When D03 Mg3Y is calculated with vdW-DF, the cell volume per atom is 24.9 Å³/atom.
We ran HSE06 hybrid DFT on BaSbAs (P21/m) and found that its cell volume per atom is 32.5 Å³/atom.
We ran GGA-PBEsol on NaBe4Sb3 (R-3m) and found that its cell volume per atom is 19.9 Å³/atom.
When Li2O (P42/mnm) (+0.75% uniaxial strain along [100]) is calculated with r2SCAN meta-GGA, the cell volume per atom is 9.4 Å³/atom. As measured, unstrained Li2O (Fm-3m) has a volume of 8.26 Å³/atom (diffraction).
When ZrSn2S5Se (P3m1) (-1.6% biaxial strain in the (0001) plane) is calculated with SCAN+rVV10, the cell volume per atom is 23.0 Å³/atom.
When Zr4AuGa (I422) is calculated with SG4, the cell volume per atom is 20.2 Å³/atom.
We ran GGA-PBEsol on Al2BP3 (P3m1) (at p = 6 GPa) and found that its cell volume per atom is 16.5 Å³/atom.
When Hf6C2O (P-31m) is calculated with MS-B86bl, the cell volume per atom is 15.7 Å³/atom.
We ran r2SCAN meta-GGA on Na2Pt3Te4 (Fmmm) and found that its cell volume per atom is 27.1 Å³/atom.
We ran r2SCAN meta-GGA on Rh3PtAl4 (Pmmm) (at p = 3 GPa) and found that its cell volume per atom is 13.3 Å³/atom.
When MgY2In (Fm-3m) is calculated with DFT-LDA, the cell volume per atom is 24.6 Å³/atom.
When eta-Mn3N2 (I4/mmm) (-0.8% uniaxial strain along [001]) is calculated with r2SCAN meta-GGA, the cell volume per atom is 10.5 Å³/atom.
We ran SevenNet-0 (machine-learned potential) on PtTe (R3m) and found that its cell volume per atom is 23.3 Å³/atom. Measurements on PtTe (P63/mmc) find a volume of 19.93 Å³/atom (diffraction).
When Pt2Ni2GeSi (P4mm) is calculated with HSE06 hybrid DFT, the cell volume per atom is 13.0 Å³/atom.
When CN2OS2 (P212121) (at p = 2 GPa) is calculated with HSE06+D3(BJ), the cell volume per atom is 15.5 Å³/atom.
When MgGa2Se4 (magnesium gallium selenide) (P-42m) is calculated with GGA-PBEsol, the cell volume per atom is 24.8 Å³/atom.
We ran r2SCAN meta-GGA on LiAgZnGeTe4 (I-4) and found that its cell volume per atom is 30.0 Å³/atom.
We ran GGA-PBEsol on Nb4AuGaC2 (P-6m2) and found that its cell volume per atom is 14.4 Å³/atom.
When Ca2Mg4Te3S3 (C2/m) is calculated with PET-OMAD-S (machine-learned potential), the cell volume per atom is 23.5 Å³/atom.
We ran r2SCAN meta-GGA on Li5H4F (C2/m) and found that its cell volume per atom is 8.1 Å³/atom.
We ran GGA-PBEsol on Ga4S4TeSe (Imm2) and found that its cell volume per atom is 24.8 Å³/atom.
When AlB2N3 (P3m1) (at p = 3 GPa) is calculated with AM05, the cell volume per atom is 7.3 Å³/atom.
When BaHfAs2 (P63/mmc) is calculated with GGA-PBEsol, the cell volume per atom is 25.3 Å³/atom.
We ran GGA-PBEsol on CaPb2SnTe4 (P4/mmm) (-1.2% biaxial strain in the (001) plane) and found that its cell volume per atom is 31.8 Å³/atom.